At the DFT-LDA level, Pb<sub>2</sub>CGe (R3m) (+5.4% shear strain between [0001] and [1-100]) shows a calculated VBM–CBM gap of 0.00 eV.
At the DFT (PBEsol) level, K<sub>2</sub>Sn<sub>2</sub>Se<sub>5</sub> (C2/c) (remark: doubtful: it includes the strain energy of another functional's geometry) shows a formation energy from the elements of -0.72 eV per atom.
At the HSE06 hybrid DFT level, LiHgP (F-43m) (+3% biaxial strain in the (111) plane) (remark: doubtful: the gap is so narrow that the bands may be crossed or inverted) shows a calculated VBM–CBM gap of 0.14 eV.
At the WC level, VZn<sub>3</sub> (Pm-3m) (-1.5% biaxial strain in the (001) plane) shows an atomic volume of 13.0 Å³ per atom. In experiments on unstrained VZn3 (Pm-3m), the volume is 14.24 Å³/atom (diffraction).
At the DFT (PBEsol) level, rock-salt InN (Fm-3m) shows an atomic volume of 12.9 Å³ per atom. When InN (P63mc) is measured, the volume is 15.39 Å³/atom (diffraction).
According to LAK, cubic SrZrO3 (Pm-3m) has a formation energy from the elements of -3.61 eV per atom. As measured, SrZrO3 (orthorhombic perovskite, Pnma) has a formation enthalpy of -1768 kJ/mol (powder, 298.15 K, emf third-law analysis combined with binary oxide data).
According to PET-MAD-S 1.6 (machine-learned potential), Cl₃Mg₂PSn (P4/mmm, No. 123) has an atomic volume of 22.8 Å³ per atom.
At the PET-MAD-S 1.6+D3(BJ) (machine-learned potential) level, Pb<sub>2</sub>Cd<sub>3</sub>S<sub>4</sub>Se (Imm2) (+1.5% biaxial strain in the (001) plane, other dimensions held) shows an energy difference ΔE with respect to the unstrained lattice of 3.618 meV per atom and an average in-plane stress (σ<sub>xx</sub> + σ<sub>yy</sub>)/2 (tensile > 0) of 1.292 GPa.
At the DFT (PBEsol) level, ordered ZnS<sub>0.5</sub>Te<sub>0.5</sub> (P3m1) (-0.75% uniaxial strain along [1-100]) shows a lattice constant a of 4.021 angstrom, a c-axis length of 19.89 angstrom, a theoretical density of 5.169 g/cm^3, an avg. NN distance r<sub>NN</sub> of 2.408 angstrom, a shortest S nearest-neighbour distance of 2.302 angstrom and a maximum distance from S to its first-shell neighbors of 2.420 angstrom.
According to r2SCAN meta-GGA, MnPO<sub>3</sub> (C2/m) (remark: doubtful: it includes the strain energy of another functional's geometry) has a formation energy from the elements of -2.03 eV per atom.
At the GW (G0W0 from LDA) level, wurtzite GaAs (P63mc) shows a calculated VBM–CBM gap of 0.96 eV. Experiment gives GaAs (phase not stated) a band gap of 1.43 eV (low-temperature grown).
At the rSCAN level, CaMnN<sub>2</sub> (P6<sub>3</sub>/mmc) (spins alternating (10-10) planes) (remark: doubtful: it includes the strain energy of another functional's geometry) shows an energy relative to the FM-initialized state of 7.70 meV per Mn atom.
At the PET-MAD-S 1.6 (machine-learned potential) level, Y6ScAlN8 (P2/m) shows an atomic volume of 13.5 Å³ per atom.
According to optB88-vdW, ordered HfS<sub>0.25</sub>Se<sub>1.75</sub> (P3m1) (+2% biaxial strain in the (0001) plane) has a calculated VBM–CBM gap of 0.73 eV.
At the vdW-DF-cx level, FeSi-type RuSi (P2<sub>1</sub>3) (+1.5% uniaxial strain along [111]) shows an energy difference ΔE with respect to the unstrained lattice of 3.121 meV per atom and a tension-positive uniaxial stress of 5.053 GPa.
According to DFT-LDA, SiGe5 (P21) has a calculated VBM–CBM gap of 0.65 eV.
At the r2SCAN meta-GGA level, In<sub>4</sub>GaScN<sub>6</sub> (Cm) shows a theoretical density of 6.209 g/cm^3, an avg. NN distance r<sub>NN</sub> of 2.060 angstrom, a lattice constant a of 6.025 angstrom, a cell length b of 10.45 angstrom, a c-axis length of 5.592 angstrom and an angle β between the conventional lattice vectors a and c of 90.13 degrees.
According to PET-OMat-S (machine-learned potential), Ga<sub>3</sub>V<sub>3</sub>N<sub>8</sub> (Pm) (+3% uniaxial strain along [001], other dimensions held) has an energy difference ΔE with respect to the unstrained lattice of 6.445 meV per atom and a tension-positive uniaxial stress of 5.412 GPa.
At the DFT (PBEsol) level, HfNi5 (F-43m) (+3% shear strain between [110] and [001]) shows an energy difference ΔE with respect to the unstrained lattice of 3.633 meV per atom and a shear stress τ of 3.272 GPa.
According to DFT (PBE), proustite Ag<sub>3</sub>AsS<sub>3</sub> (-3.6% biaxial strain in the (0001) plane) has an atomic volume of 22.5 Å³ per atom. Experimentally, unstrained Ag3AsS3 (R3c) has a volume of 20.98 Å³/atom (diffraction).
At the PET-OMat-S+D3(BJ) (machine-learned potential) level, Bi5SbSe6 (P3m1) (+4.5% shear strain between [1-100] and [0001]) shows an energy difference ΔE with respect to the unstrained lattice of 5.383 meV per atom and a shear stress τ of 1.395 GPa.
According to RPBE, antiperovskite Ti<sub>3</sub>AlN (+3% uniaxial strain along [110]) has an energy difference ΔE with respect to the unstrained lattice of 3.083 meV per atom and a tension-positive uniaxial stress of 2.724 GPa.
According to PBE0@PBE, ordered MgS<sub>0.5</sub>Se<sub>0.5</sub> (P-4m2) (+1% uniaxial strain along [110], other dimensions held) has a calculated E<sub>g</sub>^dir of 4.445 eV.
At the PET-OMat-S (machine-learned potential) level, FeMoPPb (Pm) shows a formation energy from the elements of 0.06 eV per atom.
At the revTPSS level, TaVN2 (P-6m2) shows a formation energy from the elements of -1.17 eV per atom.
At the DFT (PBE) level, AgW (Pm-3m) (remark: without LO-TO splitting) shows a highest optical phonon frequency at Γ of 153 cm^-1.
At the DFT (PBEsol) level, CoCu (R-3m) shows an atomic volume of 10.9 Å³ per atom.
At the r2SCAN meta-GGA level, BNO4 (P3121) shows a theoretical density of 3.250 g/cm^3, an avg. NN distance r<sub>NN</sub> of 1.396 angstrom, a lattice constant a of 4.088 angstrom, a c-axis length of 9.404 angstrom and an average distance from the N site to its 4 nearest neighbors of 1.380 angstrom.
According to DFT (PBE), BaHfFe2Si2 (P4mm) (-0.8% biaxial strain in the (100) plane) has a density of states N(E) averaged over approximately E<sub>F</sub> ± 0.2 eV of 0.775 states/eV per atom, an energy difference ΔE with respect to the unstrained lattice of 1.077 meV per atom and an average in-plane stress (σ<sub>xx</sub> + σ<sub>yy</sub>)/2 (tensile > 0) of -1.048 GPa.
According to CHGNet 0.3.0 (machine-learned potential), CuPt-ordered GaAlAs2 (R3m) (+3% uniaxial strain along [0001]) has an energy difference ΔE with respect to the unstrained lattice of 2.598 meV per atom and a tension-positive uniaxial stress of 1.218 GPa.
At the DFT (PBEsol) level, VOF (R-3m) shows an atomic volume of 9.5 Å³ per atom.
At the DFT (PBEsol) level, ordered In<sub>0.75</sub>Ga<sub>0.25</sub>As (Pmm2) shows a Hill shear modulus of 28.68 GPa, a Young's modulus (Voigt–Reuss–Hill average) of 73.90 GPa, a Poisson's ratio (Voigt–Reuss–Hill average) of 0.288, a H<sub>V</sub> (empirical estimate) of 4.330 GPa, an aggregate compressional wave velocity V<sub>P</sub> of 4.177 km/s and a polycrystalline shear wave velocity of 2.277 km/s.